{"compound": "wurtzite MgO", "space_group": "No. 186", "system": "under an applied pressure of 6 GPa", "experimental value": "MgO (Fm-3m) at ambient pressure: volume = 9.35 Å³/atom (300 K, diffraction)", "method": "PBEsol+D3", "average volume per atom [Å³ per atom]": 10.6}
{"compound": "β-Si3N4", "space_group": "P63/m", "system": "+2% biaxial strain in the (0001) plane, other dimensions held", "method": "DFT (PBE)", "avg. NN distance rNN [Å]": 1.765, "minimum first-shell distance around Si [Å]": 1.764, "d_max from Si to its first coordination shell [Å]": 1.775}
{"compound": "Ti2Ru4PtAl3", "space_group": "R3m", "system": "-3% uniaxial strain along [0001]", "method": "PET-OMat-S (machine-learned potential)", "strain energy per atom [meV atom⁻¹]": 11.40, "stress along the uniaxial loading direction (positive for tension) [GPa]": -8.895}
{"compound": "K2ZnSiH8", "space_group": "No. 156", "method": "optB88-vdW", "remark": "doubtful", "hole effective mass (harmonic mean over directions) [m_e]": 2.018}
{"compound": "Mn3Co6In2Sb", "space_group": "No. 164", "method": "DFT (PBEsol)", "magnetic moment per atom [Bohr magnetons per atom]": 1.20}
{"compound": "MnRuAs", "space_group": "No. 189", "system": "under an applied pressure of 6 GPa", "method": "DFT (PBEsol)", "relative volume variation [%]": -2.954}
{"compound": "CdHgTe2", "space_group": "P-4m2", "method": "DFT (PBEsol)", "average volume per atom [Å³ per atom]": 34.4}
{"compound": "HfWSiGe", "space_group": "No. 47", "method": "DFT (PBEsol)", "mean density of states in a window of roughly ±0.2 eV centred on EF [states/eV per atom]": 0.554, "Fermi velocity averaged over the Fermi surface [10⁵ m/s]": 5.410}
{"compound": "CaCuOS", "space_group": "No. 47", "system": "under an applied pressure of 15 GPa", "method": "DFT (PBE)", "d_max from Ca to its first coordination shell [Å]": 2.676, "relative volume variation [%]": -15.21}
{"compound": "In2YAlN4", "space_group": "P1", "method": "r2SCAN meta-GGA", "formation energy from the elements [eV atom⁻¹]": -0.85}
{"compound": "SnSi7C8", "space_group": "R3m", "system": "+2% uniaxial strain along [11-20]", "method": "DFT (PBE)", "unit-cell parameter a [Å]": 3.162, "cell parameter along the c axis [Å]": 62.12, "volumetric mass density [g/cc]": 3.766, "avg. NN distance rNN [Å]": 1.905, "minimum first-shell distance around Sn [Å]": 2.063, "d_max from Sn to its first coordination shell [Å]": 2.214}
{"compound": "Al2BN3", "space_group": "No. 156", "system": "under an applied pressure of 2 GPa", "method": "DFT (PBEsol)", "hole effective mass (harmonic mean over directions) [m_e]": 0.837}
{"compound": "BaMn2As2", "space_group": "No. 139", "system": "(001) in-plane biaxial strain of -1%", "method": "CHGNet 0.3.0 (machine-learned potential)", "strain energy per atom [meV atom⁻¹]": 0.493, "average in-plane normal stress (+ tensile, − compressive) [GPa]": -0.345}
{"compound": "HfPtS4", "space_group": "P2/m", "system": "-3.6% biaxial strain in the (100) plane", "method": "HSE06@PBE", "theoretical minimum vertical band gap [eV]": 1.650}
{"compound": "GeZrO4", "space_group": "No. 125", "experimental value": "GeZrO4 (I41/a): bulk modulus = 238 GPa (high-pressure angle-dispersive powder X-ray diffraction)", "method": "MACE-MPA-0 (machine-learned potential)", "bulk elastic modulus [GPa]": 219}
{"compound": "LaRh3", "space_group": "No. 166", "experimental value": "volume = 18.06 Å³/atom (diffraction)", "method": "DFT (PBEsol)", "average volume per atom [Å³ per atom]": 17.6}
{"compound": "Ge2SeCTe5", "space_group": "No. 156", "method": "DFT (PBE)", "remark": "doubtful", "mean density of states in a window of roughly ±0.2 eV centred on EF [states/eV per atom]": 0.238}
{"compound": "Mg2ZnO3", "space_group": "No. 12", "system": "(001) in-plane biaxial strain of -2%", "method": "rigid-ion Morse (force field)", "strain energy per atom [meV atom⁻¹]": 8.616, "average in-plane normal stress (+ tensile, − compressive) [GPa]": -7.664}
{"compound": "ordered Cd0.2Zn0.8S0.8Se0.2", "space_group": "No. 160", "method": "DFT (PBE)", "unit-cell parameter a [Å]": 3.936, "cell parameter along the c axis [Å]": 49.01, "volumetric mass density [g/cc]": 4.404, "avg. NN distance rNN [Å]": 2.395, "minimum first-shell distance around Zn [Å]": 2.357, "d_max from Zn to its first coordination shell [Å]": 2.472}
{"compound": "InAlN2", "space_group": "Cm", "system": "+3% uniaxial strain along [100]", "experimental value": "Al0.5In0.5N (alloy, wurtzite, P63mc): optical gap = 2.56 eV (film, sputtered on sapphire, degenerate n-type 10^20-10^21 cm-3, Burstein-Moss shifted)", "method": "HSE06+D3(BJ)", "theoretical minimum vertical band gap [eV]": 2.465}
{"compound": "W3GeSi5", "space_group": "No. 42", "system": "+4.5% (001) biaxial strain, out-of-plane dimension fixed", "method": "DFT (PBEsol)", "avg. NN distance rNN [Å]": 2.601, "minimum first-shell distance around Ge [Å]": 2.598, "d_max from Ge to its first coordination shell [Å]": 2.763}
{"compound": "LaOBiS2", "space_group": "No. 129", "method": "DFT-LDA", "average volume per atom [Å³ per atom]": 21.7}
{"compound": "NbTi3O8", "space_group": "No. 12", "method": "DFT (PBE)", "remark": "doubtful", "mean density of states in a window of roughly ±0.4 eV centred on EF [states/eV per atom]": 0.359, "spin polarization around the Fermi energy [%]": 20.14}
{"compound": "AlSb", "system": "(111) in-plane biaxial strain of +3%", "experimental value": "unstrained AlSb (F-43m): electronic permittivity = 10.24 (300 K), refractive index = 3.3 (at 2000 nm, at 2 µm wavelength)", "method": "DFT (PBEsol)", "remark": "doubtful", "one-third of the trace of the high-frequency dielectric tensor": 12.75, "direction-averaged n(0)": 3.571}